Simulation summary

Formula & Symmetry & System & Theory & Result & measured \\
\hline
Tb2Ge2O7 & Fd-3m & - & r²SCAN+rVV10 & volume 11.1 Å³ per atom & Tb2Ge2O7 (P41212): volume = 13.32 Å³/atom (diffraction) \\
ZnAl$_{2}$SiAs$_{4}$ & P222$_{1}$, no. 17 & - & DFT-HSE06 & volume 22.3 Å³ per atom & - \\
HfTiW$_{4}$Au$_{2}$ & Pmma, no. 51 & - & DFT-r2SCAN & volume 16.8 Å³ per atom & - \\
Na$_{3}$LiMo$_{6}$Se$_{8}$ & P1, no. 1 & - & DFT-r2SCAN & formation energy -0.86 eV per atom & - \\
BaCuScS$_{3}$ & Cmcm, no. 63 & (130) face & DFT-r2SCAN & ionization potential 4.03 eV & - \\
SrCa$_{3}$SnSi & R$\bar{3}$m, no. 166 & - & DFT-HSE06 & formation energy -0.55 eV per atom & - \\
Sc6Nb2C7 & P4332 & - & DFT-r2SCAN & calculated band gap 0.00 eV & - \\
Zn$_{3}$Be$_{8}$InTe$_{12}$ & P1, no. 1 & - & DFT-HSE06 & volume 24.9 Å³ per atom & - \\